DFT results

formula & space group & system & method & remark & result & measured \\
\hline
rhombohedral La$_{2}$FeAlO$_{6}$ & R$\bar{3}$, #148 & +1.5% biaxial strain in the (0001) plane & DFT-PBE & not the ground state & average volume per atom 12.1 Å3/atom & - \\
tetragonal PdNi$_{3}$ & P4/mmm, #123 & -3.6% uniaxial strain along [110], other dimensions held & MEAM (force field) & - & E$_{strained}$ − E$_{unstrained}$ 13.46 meV atom⁻¹; tension-positive uniaxial stress -10.29 GPa & - \\
Zn4S2SeTe & Pmm2 & -2% biaxial strain in the (010) plane & TPSS & - & calculated band-gap energy 1.25 eV & - \\
TiN (titanium(III) nitride) & - & - & DFT-r2SCAN & - & electronic density of states near the Fermi level (within about 0.2 eV) 0.375 states/eV per atom; average band velocity magnitude at E$_{F}$ 7.853 10⁵ m/s & - \\
tetragonal MnCoB$_{2}$ & I$\bar{4}$m2, #119 & - & DFT-PBE & - & magnetic moment per atom 0.39 μ_B/atom & Co0.5Mn0.5B (alloy, Pnma): saturation moment per atom 0.4245 μB (VSM) \\
LiH2OCl & Cmcm & - & DFT-r2SCAN & - & calculated band-gap energy 6.17 eV & - \\
orthorhombic HfWO$_{5}$ & Pmn2$_{1}$, #31 & - & PET-OMat-S (machine-learned potential) & without LO-TO splitting & ω$_{max}$(Γ) 923 cm⁻¹ & - \\
tetragonal Sr$_{2}$ZrRuO$_{6}$ & I4/m, #87 & +1.2% biaxial strain in the (001) plane & DFT-PBEsol & - & magnetic moment per atom 0.20 μ_B/atom & - \\